Calculated properties

We ran DFT (PBEsol) on ordered Mg₀.₅Cd₀.₂₅Zn₀.₂₅Se₀.₅S₀.₅ [C2, No. 5] and found that its static εr is 8.4.
We ran DFT (r2SCAN) on Ta4Nb3V [P4/mmm] and found that its electron-phonon resistivity at 300 K is 24.1 μΩ-cm.
We ran DFT (r2SCAN) on AgTe₂Y [P4̄2₁m, No. 113] and found that its density ρ is 6.266 g/cm^3, its mean nearest-neighbour distance is 2.931 Å, its lattice parameter a is 7.163 Å, its lattice parameter c is 4.669 Å and its avg. distance from Te to its 5 NNs is 3.007 Å. Measurements on it find a density of 6.45 g/cm³ (tetragonal, AgGdTe2 type, X-ray) and a = 7.149, c = 4.593 Å (low-temperature tetragonal, powder XRD).
We ran hybrid DFT (HSE06) on LaScGa2 [P4/mmm] and found that its B0 is 67 GPa.
We ran TM on HLuTe [P6̄m2, No. 187] and found that its harmonic mean of the directional hole effective masses is 0.177 m_e.
When MnNb [Pm3̄m, No. 221] is calculated with vdW-DF, the density of states within about 0.2 eV of the Fermi energy is 0.357 states/eV per atom, the average vF is 6.112 10⁵ m/s, the polycrystalline shear modulus in the Voigt-Reuss-Hill approximation is 83.81 GPa, the Young's modulus (Voigt–Reuss–Hill average) is 221.2 GPa, the elastic stiffness constant C11 is 387.1 GPa and the elastic stiffness constant C12 is 112.8 GPa.
We ran HSE12s on ordered Sc₃Ta₀.₅Nb₀.₅O [Fm3̄m, No. 225] (remark: without LO-TO splitting) and found that its highest Γ-point phonon frequency is 393 1/cm.
When LuRbTe₂ [R3̄m, No. 166] is calculated with DFT (PBEsol), the lowest zone-center optical phonon frequency (negative if imaginary) is 63.23 1/cm, the mean clamped-ion dielectric constant is 6.922, the orientationally averaged refractive index in the long-wavelength limit is 2.631 and the signed birefringence (nε − nω) is -0.447.
When Ca₄F₄STe [C2/m, No. 12] is calculated with DFT (PBEsol), the Debye temperature derived from elastic moduli is 349.6 K.
When ordered Mg₀.₄Cd₀.₄Hg₀.₂Te [Imm2, No. 44] is calculated with HISS, the calculated direct band gap is 2.134 eV.
We ran HSE06+BSE on low quartz (O₂Si) (+2.25% shear strain between [1-100] and [0001]) and found that its binding energy E_bind of the lowest momentum-direct exciton is 1.230 eV and its n(589 nm) with excitonic effects is 1.599. As measured, unstrained O2Si (quartz, P3121) has a refractive index of 1.553 (at 589.3 nm, 293 K). As measured, unstrained O2Si (α-quartz, P3121) has an exciton binding energy of 0.6 eV (single crystal, approximate, absorption edge minus first exciton peak).
When CHfNb₂ [Cmmm, No. 65] is calculated with DFT (r2SCAN), the density of states within about 0.2 eV of the Fermi energy is 0.481 states/eV per atom, the average vF is 4.012 10⁵ m/s, the direction-averaged Drude plasma frequency is 4.100 eV and the ⟨ρλ⟩ (orientational average) is 14.68 10⁻¹⁶ Ω m².